calcia (CaO), under 12 GPa pressure
functional: GW (G0W0 from PBE)
calculated lowest direct bandgap: 6.287 eV
experiment: CaO (NaCl structure, Fm-3m) at ambient pressure: smallest direct gap = 6.88 eV (2 K, at X)

C (space group Fd-3m), -0.8% uniaxial strain along [001]
functional: DFT (PBE)
calculated bandgap energy: 3.9 eV
experiment: unstrained C (diamond, Fd-3m): band gap = 5.5 eV

SrAl2Ge2 (space group P-3m1)
functional: DFT (r2SCAN)
cell volume per atom: 23 Å³/atom

3C-SiC (space group F-43m)
functional: DFT (r2SCAN)
cell volume per atom: 10 Å³/atom
experiment: volume = 10.35 Å³/atom (diffraction)

B2 RuGa (space group Pm-3m)
functional: PW91
C44: 104.7 GPa
directionally averaged bare plasma frequency: 7.304 eV
(ρλ)_avg over directions: 5.839 10⁻¹⁶ Ω m²
Poisson's ratio (Voigt–Reuss–Hill average): 0.308
longitudinal wave speed c_L in a polycrystal: 5.624 km s⁻¹
transverse elastic wave velocity in the polycrystal: 2.959 km s⁻¹

3R-silver indium oxide, under 4 GPa pressure
functional: PET-OMat-S+D3(BJ) (machine-learned potential)
cell volume per atom: 14 Å³/atom
experiment: AgInO2 (R-3m) at ambient pressure: volume = 14.63 Å³/atom (diffraction)

Cu3Al2InO6 (space group C2/m)
functional: DFT (PBEsol)
remark: doubtful
directional harmonic mean hole mass ⟨1/m_h*⟩⁻¹: 2.706 mₑ

NbCu2Al (space group Fm-3m)
functional: DFT (PBEsol)
bulk elastic modulus: 166 GPa

Mg3BiAs (space group C2/m)
functional: DFT (PBEsol)
isotropic shear modulus μ (Hill approximation): 18.53 GPa
Hill-averaged Young's modulus: 48.90 GPa
maximum phonon frequency at Γ (simulation cell): 299.3 cm-1
Poisson's ratio (Voigt–Reuss–Hill average): 0.320
longitudinal wave speed c_L in a polycrystal: 3.792 km s⁻¹
transverse elastic wave velocity in the polycrystal: 1.953 km s⁻¹

ZrVC2 (space group R-3m)
functional: DFT (PBE)
formation enthalpy: -0.6 eV atom⁻¹

AgCu2Al (space group P-6m2)
functional: DFT (r2SCAN)
ρ: 6.784 g/cm^3
mean nearest-neighbor separation: 2.453 Å
lattice parameter a: 3.898 Å
c-axis lattice parameter: 4.872 Å
mean distance d_avg of the 6 nearest atoms from the Al site: 2.538 Å

CrB-type calcium monosilicide
functional: DFT (LDA)
density of states within about 0.2 eV of the Fermi energy: 0.465 states/eV per atom

wurtzite beryllium telluride
functional: revPBE+D3(BJ)
cell volume per atom: 21 Å³/atom

CaGe (space group Cmcm)
functional: DFT (r2SCAN)
remark: doubtful
⟨v_F⟩: 4.028 10⁵ m/s

fluorite-type strontium fluoride
functional: PW91
cell volume per atom: 17 Å³/atom
experiment: volume = 15.54 Å³/atom (diffraction)

HfNbC2 (space group P-3m1)
functional: SevenNet-l3i5 (machine-learned potential)
isotropic shear modulus μ (Hill approximation): 138.4 GPa
Hill-averaged Young's modulus: 352.2 GPa
C11: 456.8 GPa
C12: 136.3 GPa
C13: 137.3 GPa
C33: 602.9 GPa

TiTaC (space group R3m)
functional: DFT (PBEsol)
remark: without LO-TO splitting
highest Γ-point phonon frequency: 691 cm-1

TiRuAgAl (space group I-4m2)
functional: PET-OMat-S (machine-learned potential)
remark: without LO-TO splitting
highest Γ-point phonon frequency: 305 cm-1

LaAgAl2 (space group P4/nmm)
functional: optB88-vdW
min. optical phonon freq. at Γ (imag. as negative): -66.99 cm-1

CaC2-type barium peroxide
functional: DFT (PBEsol)
average electron effective mass: 0.56 mₑ

Ti2CSn MAX phase (space group P63/mmc), -1% uniaxial strain along [0001]
functional: DFT (PBEsol)
ab-plane electron-phonon resistivity at 300 K: 10.67 uOhm cm
EPC constant λ: 0.243
electron MFP at 300 K: 10.77 nm

calcium cyanamide (CaCN2) (space group R-3m), biaxial ε_∥ = +1.6%, (0001) plane
functional: DFT (r2SCAN)
lattice parameter a: 3.748 Å
c-axis lattice parameter: 14.71 Å
ρ: 2.231 g/cm^3
mean nearest-neighbor separation: 1.544 Å
minimum distance from Ca to its nearest neighbors: 2.484 Å
longest Ca bond length in the first coordination shell: 2.484 Å
experiment: unstrained CaCN2 (R-3m): a = 3.701, c = 14.714 Å (diffraction); unstrained CaCN2 (hexagonal, R-3m): density = 2.29 g/cm³ (298 K)

hexagonal palladium monotelluride, +1.5% biaxial (0001) strain at constant perpendicular cell length
functional: DFT (r2SCAN)
bulk resistivity × MFP, basal plane: 13.05 10⁻¹⁶ Ω m²
ρλ along the c-axis: 7.333 10⁻¹⁶ Ω m²
strain energy: 7.014 meV/atom
average in-plane normal stress (+ tensile, − compressive): 3.336 GPa

Na (space group P63/mmc)
functional: DFT (r2SCAN)
bulk resistivity × MFP, basal plane: 14.28 10⁻¹⁶ Ω m²
ρλ along the c-axis: 14.26 10⁻¹⁶ Ω m²